| Compound | Space group | System | Theory | Remark | Result | experiment |
|---|---|---|---|---|---|---|
| rhombohedral perovskite HgTiO3 | R3c | - | r²SCAN+rVV10 | - | formation enthalpy -2.16 eV atom⁻¹ | - |
| La12 Ni16 Sb3 Sn29 Sr4 | Cmm2 | - | DFT-r2SCAN | −1.89 eV on another face | E_ads of CO (r2SCAN) -2.29 eV | - |
| NbNiAl | F-43m | (100) surface, no spin | DFT-r2SCAN | may be polar | E_surf 2.45 J/m^2 | - |
| In2 S4 Sr1 | I422 | - | r²SCAN+rVV10 | - | atomic volume 25.6 Å^3/atom | In2 S4 Sr1 (Fddd): volume = 25.66 Å³/atom (diffraction) |
| Si3 Y5 | I4/mcm | element: Si | DFT-r2SCAN | - | surface energy of the most stable facet and termination 1.01 J/m^2; exposed Si fraction on the most stable surface (top view) 29 % | - |
| B2 K1 O2 Sc2 | R-3m | - | r²SCAN+rVV10, with faces that a learned potential relaxed and DFT didn't | - | E_form of a 5 nm particle from MLFF-relaxed slabs not re-relaxed in DFT -1.951 eV atom⁻¹ | - |
| La1 Na1 O4 | Pc | (22-1) slab | DFT-r2SCAN | - | E_surf 0.63 J/m^2 | - |
| Al1 Lu1 O6 Y2 | P21/c | - | DFT-HSE06 | - | calculated bandgap energy 6.56 eV | - |
| TiTa2ZnC2 | P63/mmc | - | DFT-r2SCAN | - | formation enthalpy -0.64 eV atom⁻¹ | - |
| As1 Ba1 Pd1 | P63/mmc | - | DFT-r2SCAN | - | mass per unit volume 6.73 g cm⁻³; energy above the convex hull of competing phases -44 meV per atom; cohesive energy Ec 4.07 eV atom⁻¹; electronic density of states at the Fermi level N(EF) 0.61 per eV per atom | - |
| O12 Pb2 Pd1 Sn3 | Cmmm | - | r²SCAN+rVV10 | - | compression modulus 191 GPa | - |
| Sc4N3Br | P63/mmc | - | DFT-r2SCAN | - | net magnetic moment μ 0.00 μ_B/atom | - |
| Ti3Cr2Tc2 | R-3m | - | DFT-r2SCAN | - | net magnetic moment μ 0.00 μ_B/atom | - |
| Cd1 O2 Tl2 | P-3m1 | - | DFT-r2SCAN | - | compression modulus 33 GPa | - |
| Cu2CdO4 | I41/a | - | DFT-r2SCAN | - | G-modulus 56 GPa; E-modulus 150 GPa | - |
| O5 Sb1 V1 | C2/c | - | r²SCAN+U+rVV10 | - | atomic volume 14.1 Å^3/atom | - |